First-principles data

KTlCa<sub>2</sub>Br<sub>6</sub> [R3, no. 146], in the KTlPb<sub>2</sub>Br<sub>6</sub> lattice / HSE06 hybrid DFT / lowest photon energy hν with α ≥ 10 μm⁻¹: 5.506 eV / reflectance at 589 nm: 7.280 % / real refractive index (589 nm): 1.739 / imaginary part of the refractive index at 589 nm: 0.000 / real refractive index (193 nm): 2.093 / imaginary part of the refractive index at 193 nm: 0.702
Ca<sub>5</sub>MgIr<sub>2</sub>O<sub>12</sub> [P1, no. 1] / HSE06 hybrid DFT / maximum site-projected spin moment: 1.745 μ_B
Sr<sub>2</sub>ErPt<sub>4</sub>Si<sub>3</sub> [P-4m2, no. 115], -2% (001) biaxial strain / DFT (PBEsol) / maximum site-projected spin moment: 2.567 μ_B / average in-plane stress (tensile positive): -2.331 GPa
Mg<sub>2</sub>Zn<sub>5</sub>O<sub>7</sub> [Imm2, no. 44], ordering with Imm2 symmetry, 43% of pairs unlike / DFT (PBEsol) / ΔH<sub>f</sub>: -1.83 eV/atom
KNiRhCl<sub>6</sub> [P-31m, no. 162] / PBEsol+DMFT / largest long-lived d-shell local moment in the paramagnetic state: 1.824 μ_B / maximum short-time (τ = 0) d-shell moment: 1.869 μ_B
WNiCoCu [F-43m, no. 216] / DFT (PBEsol) / softest optical mode frequency at q = 0 (negative if unstable): 174.0 1/cm
KLaZr2O6 [Amm2] / r2SCAN meta-GGA / calculated bandgap: 3.81 eV
NbPt [Pmma] / r2SCAN meta-GGA / DOS within ~0.2 eV of E<sub>F</sub>: 0.823 states/eV per atom / mean carrier speed at the Fermi energy: 4.221 10⁵ m/s
MgGaF<sub>5</sub> [C2/c, no. 15], -2.4% (100) biaxial strain / G0W0+BSE / E<sub>B</sub> of the lowest-lying direct exciton: 1.940 eV / optical gap (lowest bright exciton): 9.153 eV / refractive index at 589 nm including excitonic effects: 1.411
C<sub>18</sub>H<sub>8</sub>N<sub>4</sub>S<sub>2</sub> [C2/m, no. 12] / HSE06+D3(BJ) / calculated bandgap: 1.55 eV
CoRhAs<sub>2</sub> [Pmn2<sub>1</sub>, no. 31] / PBEsol+DMFT / largest long-lived d-shell local moment in the paramagnetic state: 0.223 μ_B / maximum short-time (τ = 0) d-shell moment: 1.406 μ_B / quasiparticle mass enhancement: 1.319
Ag<sub>5</sub>Si<sub>3</sub> [C2/m, no. 12] / r2SCAN meta-GGA / crystallographic density D<sub>x</sub>: 7.476 g/cm^3 / avg. NN distance r<sub>NN</sub>: 2.567 Å / unit-cell parameter a: 13.16 Å / b lattice parameter: 2.767 Å / length of lattice vector c: 7.976 Å / β (conventional cell): 107.5 deg
PdAu<sub>6</sub>Al [I4/mmm, no. 139] / HISS+SOC / DOS within ~0.2 eV of E<sub>F</sub>: 0.231 states/eV per atom
SnW<sub>2</sub>O<sub>8</sub> [P-3m1, no. 164] / r²SCAN0 / calculated smallest direct gap: 6.948 eV
RhTeCl [C2/m, no. 12] / HSE06+D3 / calculated bandgap: 1.75 eV [experimental value: band gap = 0.7 eV (295 K, transmission EELS excitation onset)]
YScN<sub>2</sub> [C2/m, no. 12], uniaxial strain ∥ [010]: -3% / r2SCAN meta-GGA / average volume per atom: 12.9 Å3/atom